First-principles data

1. ReB2-type ruthenium diboride: HSEsol computed bandgap 0.0 eV [measured: RuB2 (Pmmn): band gap = 0 eV (a metal, no gap)]
2. c-boron monoarsenide: PET-OMAD-S (machine-learned potential) V/N 14 Å^3/atom [measured: volume = 13.63 Å³/atom (diffraction)]